{"formula": "ScZrTaO6", "sg": "P-31c, no. 163", "xc": "DD-r²SCANH", "calculated energy gap [eV]": 5.56}
{"formula": "Mo2W2S7Te", "sg": "P3m1, no. 156", "case": "-0.8% uniaxial deformation along [11-20]", "xc": "DFT (r2SCAN)", "calculated lowest direct bandgap [eV]": 1.267}
{"formula": "GeSiCSn", "sg": "I212121, no. 24", "case": "uniaxial strain ∥ [010]: +2%, transverse dimensions constant", "xc": "DFT (PBEsol)", "remark": "doubtful", "reciprocal of the direction-averaged inverse hole effective mass [m_e]": 0.476}
{"formula": "RbMgCrCl6", "sg": "P312, no. 149", "xc": "SCAN", "largest local spin magnetic moment μ_spin [Bohr magnetons]": 2.725}
{"formula": "Ba4Ta2O9", "sg": "P63/m, no. 176", "xc": "DFT (r2SCAN)", "a [Å]": 6.095, "c [Å]": 16.53, "mass density [g/cc]": 6.590, "average nearest-neighbor distance ⟨d_NN⟩ [Å]": 2.153, "shortest Ta–X distance (X in the first shell) [Å]": 1.892, "maximum first-shell bond length around tantalum [Å]": 1.892, "measured": "a = 6.189, c = 16.128 Å (diffraction)"}
{"formula": "YRu3AlSn", "sg": "P-6m2, no. 187", "xc": "optPBE-vdW", "average volume per atom [Å3/atom]": 18.6}
{"formula": "CaPtAl2", "sg": "Cmcm, no. 63", "xc": "DFT (r2SCAN)", "density of states N(E) averaged over approximately E_F ± 0.2 eV [states/eV per atom]": 0.379}
{"formula": "Ba2Zr2N5", "sg": "P4/mmm", "xc": "DFT (r2SCAN)", "bulk modulus [GPa]": 110}
{"formula": "CuAl2-type iron distannide", "xc": "WC", "average volume per atom [Å3/atom]": 18.2, "measured": "volume = 18.92 Å³/atom (295 K, diffraction)"}
{"formula": "C2N2Te", "sg": "Cmce, no. 64", "case": "P = 1.5 GPa", "xc": "MACE-MPA-0+D3(BJ) (machine-learned potential)", "remark": "doubtful: it relaxed to a cell whose proportions differ from the given one's by over 8%", "average volume per atom [Å3/atom]": 22.6}
{"formula": "In2SSeTe", "sg": "Pm, no. 6", "xc": "r²SCAN+D3(BJ)", "mass density [g/cc]": 5.413, "average nearest-neighbor distance ⟨d_NN⟩ [Å]": 2.605, "a [Å]": 7.060, "cell parameter along the b axis [Å]": 4.118, "c [Å]": 10.22, "conventional unit-cell parameter β [°]": 104.8}
{"formula": "RuAu4Cu3", "sg": "Pmmm, no. 47", "xc": "hybrid DFT (HSE06)", "ΔH_f [eV atom⁻¹]": 0.11}